Formula  Symmetry  Case  Method  Remark  Result  lab value
RbAsF6  R-3  (11-20) surface, 11.4 Å film  LDA  doubtful: it includes the strain energy of another functional's geometry  surface energy 0.34 J m-2  -
wurtzite CdO  P63mc  (11-20) surface, 7.3 Å film  HSEsol  -  calculated bandgap 1.87 eV  bulk CdO (Fm-3m): optical gap 2.5 eV (direct)
AlGaIn2O6  R3  -  PBE+D3(BJ)  doubtful: it includes the strain energy of another functional's geometry  E_form -1.98 eV/atom  -
InGaP2  P3m1  (11-20) surface, 8.0 Å film  PBEsol+D3(BJ)  -  ionization potential (IP) 5.41 eV  -
GeSiO4  P21  neutral O vacancy (site 1 of 4), 24-atom cell, from the pure elements  PBEsol  -  formation energy 3.95 eV  -
D022 ZrAl3  -  -  EAM (force field)  -  cell volume per atom 18.5 Å3/atom  -
MgCdZn2O4  Amm2  Sn_Cd, 1/4 substitution  r²SCAN  -  substitution energy E_sub -0.04 eV  -
HfC  I4/mmm  neutral Va_C, biaxial ε∥ = -0.8% on (001), 32 atoms/cell  PBE  -  density of states within about 0.4 eV of the Fermi energy 0.186 states/eV per atom  -
WP2  Cmc21  (010) surface, 11.1 Å film  r²SCAN  doubtful: it includes the strain energy of another functional's geometry  surface energy 1.54 J m-2  -
MoPt2  Immm  -  PBEsol  -  density of states within about 0.2 eV of the Fermi energy 0.595 states/eV per atom; mean Fermi speed 5.471 10⁵ m/s  -
3C-SiC  F-43m  -  PBE  -  largest normal-mode wavenumber at the simulation cell's Brillouin-zone center 804.9 cm-1  -
Sc2InAl2N5  R-3m  -  MACE-MPA-0+D3(BJ) (machine-learned potential)  -  elastic tensor component C44 114.0 GPa; Hill-averaged Poisson ratio 0.271  -
In3GaPAs3  Pmm2  neutral As-on-Ga antisite, 32-atom cell, from the pure elements  LAK  doubtful: it includes the strain energy of another functional's geometry  formation energy 2.43 eV  -
HfSSe  P2/m  2D form, 2 ML  PBE+D3(BJ)  -  ionization potential (IP) 5.71 eV  -
TaMo  -  (010) film, about 14 Å thick ({110} on the underlying cubic axes)  r²SCAN  -  electron work function 4.72 eV  -
CoNiSi4  P4/mmm  neutral Va_Ni, (001) biaxial strain ε = -2%, 24-atom cell, relative to the pure elements  MACE-MPA-0 (machine-learned potential)  -  formation energy 2.50 eV  -
Mg3MnTe4  P-4m2  neutral Mn vacancy, 32-atom cell  PBE  -  average outward movement of the atoms coordinating the defect site 0.002 Å; largest host-atom relaxation distance 0.100 Å  -
SnPb3Se2Te2  C2/m  (100) surface, 7.2 Å film  PBE  -  ionization potential (IP) 3.96 eV  -
In4As3P  P-43m  -  PBE  -  mass density 5.148 g/cm3; avg. NN distance rNN 2.633 Å; unit-cell parameter a 6.133 Å; average nearest-neighbor distance around P (CN = 4) 2.610 Å; average nearest-neighbor distance around As (CN = 4) 2.671 Å  -
PbCl2-type BaCl2  -  (001) face, 9.4 Å thick  rev-vdW-DF2  -  ionization potential (IP) 7.01 eV  -
NiClI  R3m  -  LDA  -  E_form -0.52 eV/atom  -
LiPS3  C2/m  (110) face, 5.6 Å thick  PBE0@PBE  -  ionization potential (IP) 7.53 eV  -
InGaS2  -  sheet  PW91  doubtful: it includes the strain energy of another functional's geometry  E_mix (reference: InS and GaS sheets of the same type) 7.746 meV/atom  -
PdSn4  Ccce  -  PBE  doubtful: it includes the strain energy of another functional's geometry  E_form -0.22 eV/atom  formation enthalpy -135 kJ/mol